First-principles data

r²SCAN predicts that cubic Ca3Co4P4 [I-43m, cubic] has a modulus of rigidity of 74.9 GPa, an elastic modulus (E) of 187 GPa, a Poisson coefficient of 0.25, a ρ of 4.71 g cm⁻³, a bulk modulus of 124 GPa and an AU of 0.06.
r²SCAN predicts that ScMg8Au6 [R-3] has a modulus of rigidity of 31.3 GPa, an elastic modulus (E) of 82.6 GPa, a Poisson coefficient of 0.32, a ρ of 7.80 g cm⁻³, a bulk modulus of 75.6 GPa and an AU of 0.19.
r²SCAN predicts that NbPtZn [P63/mmc] has a modulus of rigidity of 79.4 GPa, an elastic modulus (E) of 211 GPa, a Poisson coefficient of 0.33, a ρ of 12.8 g cm⁻³, a bulk modulus of 204 GPa and an AU of 0.63.
r²SCAN predicts that tetragonal Ti2PdPt2 [P4/mbm, tetragonal] has a modulus of rigidity of 40.8 GPa, an elastic modulus (E) of 114 GPa, a Poisson coefficient of 0.40, a ρ of 12.3 g cm⁻³, a bulk modulus of 192 GPa and an AU of 6.2.
r²SCAN+U predicts that LiMn4O8 [P212121] has a modulus of rigidity of 67.4 GPa, an elastic modulus (E) of 170 GPa, a Poisson coefficient of 0.26, a ρ of 4.31 g cm⁻³, a bulk modulus of 120 GPa and an AU of 0.44.
r²SCAN predicts that monoclinic Mg7Ga3 [C2/m, monoclinic] has a modulus of rigidity of 19.8 GPa, an elastic modulus (E) of 52.1 GPa, a Poisson coefficient of 0.32, a ρ of 3.15 g cm⁻³, a bulk modulus of 46.9 GPa and an AU of 0.60.
r²SCAN predicts that tetragonal CaRh2GeSi [I4mm, tetragonal] has a modulus of rigidity of 73.4 GPa, an elastic modulus (E) of 183 GPa, a Poisson coefficient of 0.25, a ρ of 6.69 g cm⁻³, a bulk modulus of 119 GPa and an AU of 0.25.
r²SCAN+U gives SrZnNiF6 [P-31c] a modulus of rigidity of 27.6 GPa, an elastic modulus (E) of 73.9 GPa, a Poisson coefficient of 0.34, a ρ of 4.29 g cm⁻³, a bulk modulus of 75.7 GPa and an AU of 1.2.
r²SCAN gives hexagonal Dy3CuSnSe7 [P63, hexagonal] a modulus of rigidity of 25.2 GPa, an elastic modulus (E) of 65.6 GPa, a Poisson coefficient of 0.30, a ρ of 6.97 g cm⁻³, a bulk modulus of 54.6 GPa and an AU of 0.23. As measured, it has a density of 7.1505 g/cm³ (hexagonal, calculated from lattice parameters).
r²SCAN predicts that Co6CuGa5 [Immm] has a modulus of rigidity of 88.8 GPa, an elastic modulus (E) of 225 GPa, a Poisson coefficient of 0.26, a ρ of 9.11 g cm⁻³, a bulk modulus of 159 GPa and an AU of 1.1.
r²SCAN gives trigonal ZnS [P3m1, trigonal] a modulus of rigidity of 35.6 GPa, an elastic modulus (E) of 92.7 GPa, a Poisson coefficient of 0.30, a ρ of 4.13 g cm⁻³, a bulk modulus of 78.4 GPa and an AU of 0.18. In experiments on ZnS (F-43m), the Poisson's ratio is 0.32 (295 K, Voigt-Reuss-Hill average of measured elastic constants). In experiments on ZnS (cubic, F-43m), the shear modulus is 33 GPa (polycrystal, 293 K). In experiments on ZnS (phase not stated), the Young's modulus is 74.5 GPa. In experiments on ZnS (wurtzite 2H, P63mc), the density is 4.09 g/cm³ (X-ray density). In experiments on ZnS (zincblende, F-43m), the bulk modulus is 77.6 GPa.
r²SCAN gives orthorhombic CuPtSbS2 [Cmc21, orthorhombic] a modulus of rigidity of 44.8 GPa, an elastic modulus (E) of 118 GPa, a Poisson coefficient of 0.31, a ρ of 7.71 g cm⁻³, a bulk modulus of 105 GPa and an AU of 0.37.
r²SCAN predicts that monoclinic Ag4OF2 [C2/m, monoclinic] has a modulus of rigidity of 18.9 GPa, an elastic modulus (E) of 52.6 GPa, a Poisson coefficient of 0.39, a ρ of 8.06 g cm⁻³, a bulk modulus of 79.3 GPa and an AU of 0.58.
r²SCAN predicts that Sc4Ir7Ga6 [Im-3m] has a modulus of rigidity of 77.4 GPa, an elastic modulus (E) of 203 GPa, a Poisson coefficient of 0.31, a ρ of 11.9 g cm⁻³, a bulk modulus of 180 GPa and an AU of 0.00.
r²SCAN+rVV10 predicts that monoclinic Ba2MgGa2As4 [C2/m, monoclinic] has a modulus of rigidity of 27.7 GPa, an elastic modulus (E) of 70.1 GPa, a Poisson coefficient of 0.26, a ρ of 5.36 g cm⁻³, a bulk modulus of 48.2 GPa and an AU of 0.62.
r²SCAN gives triclinic Ba3SrSb2O9 [P-1, triclinic] a modulus of rigidity of 31.5 GPa, an elastic modulus (E) of 85.1 GPa, a Poisson coefficient of 0.35, a ρ of 5.99 g cm⁻³, a bulk modulus of 93.8 GPa and an AU of 1.4.